K2NiF4-type calcium orthogermanate in I4/mmm, tetragonal, (001) biaxial strain, ε = +1.5% / B1WC / calculated bandgap energy 4.63 eV
trigonal Ga2In4Se5S in P3m1, trigonal, 8 GPa / HSE06+D3 / calculated bandgap energy 1.38 eV
tetragonal Ga5Mn2 in P4/mbm, tetragonal, (110) biaxial strain, ε = +3.6% / hybrid DFT (HSE06) / calculated bandgap energy 0.00 eV
AuVS2 in R-3m, at 10 GPa / v2-sregTM / calculated bandgap energy 0.00 eV
monoclinic NaBiS2 (sodium bismuth sulfide) in Cm, monoclinic / hybrid DFT (HSE06) / calculated bandgap energy 1.77 eV; vs experiment: NaBiS2 (alloy, Fm-3m): band gap = 1.4 eV (nanostructure, optical absorption)
ilmenite-type ZnSnO3 in R-3 / hybrid DFT (HSE06) / calculated bandgap energy 3.37 eV; vs experiment: optical gap = 3.7 eV (at an unstated temperature, by optical absorption)
rhombohedral ordered In0.25Ga0.75Sb0.75As0.25 in R3m, rhombohedral / DFT (r2SCAN) / calculated bandgap energy 0.20 eV
VMo4S4Se6 in P3m1, on the lattice of VSn4S4Se6 / rev-vdW-DF2 / calculated bandgap energy 0.00 eV
RbKCu4Cl4I2 in Pm, +3% biaxial strain in the (100) plane / hybrid DFT (HSE06) / calculated bandgap energy 3.42 eV
tetragonal Cu2La2S5 in P42/m, tetragonal / optB88-vdW / calculated bandgap energy 0.00 eV
ordered WS1.5Te0.5, 2D sheet / GW (G0W0@r²SCAN) / calculated bandgap energy 2.46 eV
monoclinic Sc4As2Se3 in C2/m, monoclinic, uniaxially strained by +1.5% along [010] / SG4 / calculated bandgap energy 0.00 eV
trigonal InWO4 in P-3m1, trigonal, (10-10) in-plane biaxial strain of -3%, no out-of-plane cell relaxation / hybrid DFT (HSE06) / calculated bandgap energy 4.61 eV
monoclinic Ru3Ca2O8 in C2/m, monoclinic / hybrid DFT (HSE06) (remark: doubtful: the cell isn't fully relaxed) / calculated bandgap energy 0.63 eV
trigonal AlInSrF6 in P312, trigonal / hybrid DFT (HSE06) / calculated bandgap energy 5.02 eV
triclinic ordered Sr0.5Ca0.5Ti2O5 in P1, triclinic, (100) biaxial strain, ε = -2% / MS-PBEl / calculated bandgap energy 3.37 eV
orthorhombic Cl (chlorine) in Cmce, orthorhombic / HSE06+D3 / calculated bandgap energy 4.39 eV
cubic Cr2As in Fm-3m, cubic / hybrid DFT (HSE06) (remark: not the ground state) / calculated bandgap energy 0.00 eV
orthorhombic ordered MgPbS1.5Se0.5 in Cmm2, orthorhombic / hybrid DFT (HSE06) / calculated bandgap energy 1.40 eV
K2LaYO4 in P2/m / DFT (PBEsol) / calculated bandgap energy 3.51 eV
rhombohedral ordered PbHgS0.5Se1.5 in R3m, rhombohedral / DFT (r2SCAN) / calculated bandgap energy 0.38 eV
hexagonal WLiRbO4 in P63, hexagonal / WC / calculated bandgap energy 4.83 eV
trigonal ZnGeSe in P3m1, trigonal / r²SCAN+SOC / calculated bandgap energy 0.00 eV
NaBeAs in P4/nmm / PBE0 / calculated bandgap energy 2.63 eV
tetragonal Ga5CoU in P4/mmm, tetragonal, uniaxially strained by +3% along [001] / MS-B86bl / calculated bandgap energy 0.00 eV; vs experiment: unstrained Ga5CoU (P4/mmm): band gap = 0 eV (a metal, no gap)
orthorhombic Bi2WO6 (bismuth tungstate) in Aea2, orthorhombic, (001) biaxial strain, ε = -1.5% / GAM / calculated bandgap energy 2.30 eV
half-Heusler CuMgSb in F-43m, cubic, (001) biaxial strain, ε = +1.5% / DFT (r2SCAN) / calculated bandgap energy 0.00 eV
KAgF2 in Pmma / DFT (LDA) / calculated bandgap energy 0.81 eV
CdZn3S3Se in P3m1 / DFT (r2SCAN) / calculated bandgap energy 1.31 eV
tetragonal Ni4La2GeSb3 in P-4m2, tetragonal / hybrid DFT (HSE06) / calculated bandgap energy 0.00 eV
tetragonal ordered Sr2.5Ca0.5Cd2 in P4/mmm, tetragonal, (001) biaxial strain, ε = +2% / DFT (LDA) / calculated bandgap energy 0.00 eV
tetragonal bismuth oxybromide / B1WC / calculated bandgap energy 3.21 eV; vs experiment: band gap = 2.77 eV